| Crystal | Space group | System | Method | Remark | Result | experiment |
|---|---|---|---|---|---|---|
| BrCClN2Sr2 | Cm, #8 | - | MACE-MPA-0 (machine-learned potential) | - | lowest optical phonon at the zone centre (negative if imaginary) 77.31 cm⁻¹ | - |
| ordered PtNiGe0.5Si0.5 | P4mm, #99 | - | optPBE-vdW | - | density of states within about 0.4 eV of the Fermi level 0.237 states/eV per atom | - |
| CLaTi | Pmmn, #59 | - | optB88-vdW | - | calculated band gap 0.00 eV | - |
| BGa3P4 | P-4m2, #115 | +1.5% biaxial strain in the (001) plane | HSE06 | - | lowest optical phonon at the zone centre (negative if imaginary) 95.98 cm⁻¹ | - |
| Al2Cd2Se5 | P-3m1, #164 | - | SevenNet-l3i5+D3(BJ) (machine-learned potential) | - | bulk modulus 40 GPa | - |
| Nb4Ru | Fmmm, #69 | - | r²SCAN | - | density of states within about 0.2 eV of the Fermi level 1.056 states/eV per atom | - |
| CaI6In2Pb | R3, #146 | - | LDA | - | mean electron mass 0.77 m_e | - |
| AgGa4Ru2 | I4/mmm, #139 | - | rev-vdW-DF2 | - | density of states within about 0.2 eV of the Fermi level 0.456 states/eV per atom | - |
| CoGeN2 | P6_3/mmc, #194 | - | MACE-MPA-0 (machine-learned potential) | doubtful: it relaxed to a cell whose proportions differ from the given one's by over 8% | shear modulus (Hill average) 39.35 GPa; Young's modulus (Hill average) 103.3 GPa; elastic constant C11 99.98 GPa; elastic constant C12 69.75 GPa; elastic constant C13 61.85 GPa; elastic constant C33 324.4 GPa | - |
| ordered ZrPTe0.5Se0.5 | Imm2, #44 | - | r²SCAN | - | lattice constant a 3.613 Å; lattice constant b 5.153 Å; lattice constant c 13.26 Å; density 6.068 g/cm³; mean distance to the nearest neighbour 2.660 Å | - |
| As3In4N | P3m1, #156 | at 6 GPa | AM05 | - | density of states within about 0.2 eV of the Fermi level 0.094 states/eV per atom | - |
| O4Sc2Zn | R3m, #160 | at 12 GPa | RS-DDH | - | calculated smallest direct gap 5.648 eV | - |
| AlAsO8SbY | I-4m2, #119 | - | AM05 | - | energy of formation -1.83 eV/atom | - |
| CdI2-type tin diselenide | - | +1.5% uniaxial strain along [11-20] | HSE06+D3(BJ) | - | calculated smallest direct gap 1.760 eV; energy relative to the unstrained cell 1.793 meV/atom; uniaxial stress, positive in tension 1.509 GPa | unstrained SnSe2 (CdI2 type, P-3m1): smallest direct gap = 1.97 eV (single crystal, 77 K, allowed direct transitions, optical absorption edge) |
| Ga4Mn | Im-3m, #229 | +2% biaxial strain in the (001) plane | HISS | - | density of states within about 0.4 eV of the Fermi level 0.280 states/eV per atom; largest spin moment on one atom 3.466 μB; energy relative to the unstrained cell 4.451 meV/atom; mean in-plane stress, positive in tension 2.101 GPa | unstrained Ga4Mn (cubic PtHg4 type, Im-3m): ordered moment = 0.8 μB (for Mn, 1.5 K, neutron powder diffraction) |
| Li2YScSeS3 | Pm | - | r²SCAN | - | lattice constant a 6.610 Å; lattice constant b 3.838 Å; lattice constant c 6.677 Å; density 3.375 g/cm³; mean distance to the nearest neighbour 2.644 Å; β of the conventional cell 110.3 ° | - |
| Ba2NaAuO4 | P4/mmm | - | CAM-B3LYP | - | elastic Debye temperature 336.0 K | - |
| Br4InKTl2 | P2/m, #10 | - | PBEsol | - | calculated band gap 1.55 eV | - |
| CaPt2SrZn | Imm2, #44 | - | MS-PBEl | - | calculated band gap 0.00 eV | - |
| ordered MgSe0.8Te0.2 | R3m, #160 | - | PBEsol | - | elastic constant C13 30.58 GPa; elastic constant C33 72.97 GPa; elastic constant C44 11.83 GPa; Poisson's ratio (Hill average) 0.357; longitudinal speed of sound in a polycrystal 4.311 km/s; transverse speed of sound in a polycrystal 2.034 km/s | - |
| K3AuC4N4 | R3c | - | r²SCAN | - | density 2.882 g/cm³; mean distance to the nearest neighbour 1.650 Å; lattice constant a 9.893 Å; mean distance from the Au site to its 4 nearest neighbours 2.106 Å | - |
| Ag2CdSe3SiTe | Cm, #8 | +1.5% biaxial strain in the (100) plane | DD-PBE0 | - | calculated band gap 1.02 eV | - |
| LaSi2Y | Pmc2_1, #26 | - | r2SCAN+SOC | - | energy of formation -0.82 eV/atom | - |
| CsF6LiZn | P312, #149 | - | PET-MAD-S 1.6 (machine-learned potential) | - | bulk modulus 22 GPa | - |